First-principles data

* cubic strontium hafnate, external pressure of 2 GPa: PBE (remark: doubtful) softest optical mode frequency at q = 0 (negative if unstable) 17.93 cm-1
* ZrVN2 (zirconium vanadium nitride) [P-3m1, #164]: PBEsol V/N 10.3 Å^3/atom
* intermetallic LaVZn2 [P4/mmm, #123]: PBEsol (remark: not the ground state) magnetic moment 0.44 Bohr magnetons per atom
* Cd2LiGe (cadmium lithium germanide) [F-43m, #216], external pressure of 4.5 GPa: r2SCAN+D3(BJ) V/N 17.7 Å^3/atom
* SrCaCd4P4 [C2/m]: PET-OMAD-S (machine-learned potential) softest optical mode frequency at q = 0 (negative if unstable) 55.49 cm-1
* InAlO3 (indium aluminum oxide) [R-3c, #167], same cell size and shape as LaAlO3: PBE (remark: without LO-TO splitting) highest optical phonon frequency at Γ 595 cm-1
* strontium magnesium tungstate (Sr2MgWO6) [I4/m, #87], ε_biax = -3% in the (001) plane, all other strains zero: PBE (remark: doubtful) electron effective mass 1.23 m_0
* Ga4AlBN6 [P3m1, #156]: PBE0@PBE calculated lowest direct bandgap 4.503 eV
* Cs4NBr [P-43m, #215]: PET-OMat-S (machine-learned potential) stiffness matrix element C11 6.47 GPa, stiffness matrix element C12 3.58 GPa, stiffness matrix element C44 0.09 GPa
* BaCo2As2 (barium cobalt arsenide) [I4/mmm, #139], ε_biax = +3% in the (001) plane: PBEsol calculated band gap E_g 0.00 eV [experiment: unstrained BaCo2As2 (I4/mmm): band gap 0 eV (a metal, no gap)]
* ordered ZnS0.5Se0.5 [R3m, #160]: PET-OMat-S+D3(BJ) (machine-learned potential) V/N 21.0 Å^3/atom
* GeHfO4 [Cmmm, #65]: GW (G0W0 from PBE) calculated band gap E_g 3.27 eV
* hcp iridium, ε_biax = +2% in the (0001) plane, all other strains zero: MEAM (force field) strain energy E_s 30.54 meV atom⁻¹, mean in-plane normal stress in the tension-positive convention 16.25 GPa
* Al2PAs [Pmn21]: PBEsol+D3(BJ) (remark: doubtful) directional harmonic mean hole mass ⟨1/m_h*⟩⁻¹ 0.440 m_0
* intermetallic NbNiAl2 [Fm-3m, #225], external pressure of 4.5 GPa: PBE density of states within about 0.2 eV of the Fermi energy 0.994 states/eV per atom, Fermi velocity averaged over the Fermi surface 2.822 10⁵ m/s
* MoSiC2 [P63mc], +2% biaxial strain in the (10-10) plane: PBEsol density of states within about 0.2 eV of the Fermi energy 0.376 states/eV per atom, strain energy E_s 12.50 meV atom⁻¹, mean in-plane normal stress in the tension-positive convention 8.541 GPa
* HfZrSi2O8 [I-4m2], at 10 GPa: PBEsol V/N 10.3 Å^3/atom
* zirconium germanate (ZrGeO4) [P2/c, #13]: mBJ calculated band gap E_g 4.75 eV
* ordered Mg0.5Cd0.5PbO2 [Pm, #6]: MACE-MPA-0 (machine-learned potential) shear modulus (VRH average) 8.81 GPa, Young's modulus (Voigt–Reuss–Hill average) 23.90 GPa, ν_VRH 0.357, longitudinal acoustic velocity (polycrystalline average) 2.477 km s⁻¹, polycrystalline shear wave velocity 1.168 km s⁻¹, elastic Debye temperature θ_D 144.7 K
* Sn2SSe3, sheet: PBEsol (remark: doubtful) electron effective mass 0.32 m_0
* epsilon-iron monosilicide: PBEsol bulk elastic modulus 240 GPa [experiment: bulk modulus 160 GPa (B20, powder, neutron diffraction)]
* gallium antimonide (GaSb): PET-OMAD-S (machine-learned potential) V/N 28.5 Å^3/atom
* Nb3Cr3C4 (niobium chromium carbide) [P4mm, #99], external pressure of 2.5 GPa: r2SCAN density of states within about 0.2 eV of the Fermi energy 0.528 states/eV per atom, spin polarisation near the Fermi level 37.35 %, maximum local spin moment 3.118 μB
* α-PbO2-type titania: PET-OMat-S (machine-learned potential) V/N 10.5 Å^3/atom [experiment: TiO2 (P42/mnm): volume 10.39 Å³/atom (300 K, diffraction)]